LaPd$_6$Sn$_4$ (space group P$\bar{6}$m2) by r²SCAN -> density of states at the Fermi energy 0.52 per eV per atom
PbInBr$_2$Cl (space group Cmcm) by r²SCAN + SOC -> hole-band spin splitting 0.00 meV, valence-band spin-splitting constant 0.00 eV Å, spin splitting of the conduction band 0.00 meV, conduction-band spin-splitting constant α 0.00 eV Å
Ce$_2$AcUO$_8$ (space group Pmmm) by r²SCAN+U -> effective mass of electrons 10.00 m_0
NiGa$_2$Cl$_8$ (space group C2/c) by r²SCAN+U+rVV10 -> hydrostatic pressure coefficient of the energy gap -35.7 meV/GPa, computed band gap volume deformation potential 0.44 eV, computed logarithmic volume derivative of the minimum direct bandgap 0.22 eV, volume dependence of the magnetic moment, ∂ln m/∂ln V 0.00, bulk modulus B 12.3 GPa
MgAg$_{14}$Au (space group Amm2) by r²SCAN -> density of states at the Fermi energy 0.26 per eV per atom
Na$_4$AgBr$_5$ (space group R$\bar{3}$m) by r²SCAN+rVV10 -> Ag 4d electron count per atom (filled states) 9.9, normalized first moment of the occupied Ag 4d projected density of states about the VBM -1.82 eV, Br 4p electron count per atom (filled states) 5.7, normalized first moment of the occupied Br 4p projected density of states about the VBM -2.03 eV
Ba$_2$MgSbO$_6$ (space group Fm$\bar{3}$m) by r²SCAN -> enthalpy of formation -2.47 eV atom⁻¹
B$_2$AsP (space group P$\bar{4}$m2) by r²SCAN -> shear elastic modulus 154 GPa, elastic modulus 347 GPa, Poisson ratio 0.13, density 4.19 g/cm3, bulk modulus B 155 GPa, elastic anisotropy index Aᵁ 0.13
Sr$_2$YNbO$_6$ (strontium yttrium niobate) (space group Pn$\bar{3}$) by r²SCAN -> non-SOC r2SCAN band gap 3.75 eV [measured: Sr2YNbO6 (P21/c): band gap = 3.9 eV (powder, diffuse reflectance)]
C$_{12}$H$_8$CuN$_4$O$_2$ (space group P2$_1$) by r²SCAN+rVV10 -> energy above hull (E$_{hull}$) 289 meV/atom, cohesive energy (E$_{coh}$) 5.24 eV atom⁻¹, density 1.77 g/cm3
Sc5Si3 (space group I4/mcm) by r²SCAN -> Weiss temperature 55 K
Fr3PuF7 (space group Cm) by r²SCAN+U -> magnetization 0.17 T
Hf$_4$Ir$_3$Cu (space group I4/mmm) by r²SCAN -> ε$_2$ at 0.5 eV excluding the intraband (Drude) term 56, ε$_2$ at 0.75 eV excluding the intraband (Drude) term 44, ε$_2$ at 1 eV excluding the intraband (Drude) term 41, ε$_2$ at 1.25 eV excluding the intraband (Drude) term 38, ε$_2$ at 1.5 eV excluding the intraband (Drude) term 26, ε$_2$ at 2 eV excluding the intraband (Drude) term 15
YCoP (space group P63/mmc) by r²SCAN -> Bader partial charge averaged over Y sites 1.75 e, Bader partial charge averaged over Co sites -0.50 e, Bader partial charge averaged over P sites -1.25 e
NiRuIn$_2$ (space group P4/mmm) by r²SCAN -> Ni 3d partial density of states at the Fermi level per eV per Ni atom 0.55, Ru 4d partial density of states at the Fermi level per eV per Ru atom 0.72, In 5s partial density of states at the Fermi level per eV per In atom 0.015, In 5p partial density of states at the Fermi level per eV per In atom 0.18
Pd$_7$Al$_2$Sn (space group I4/mmm) by r²SCAN -> average interband contribution to Im(ε) in the 800–2500 nm range 50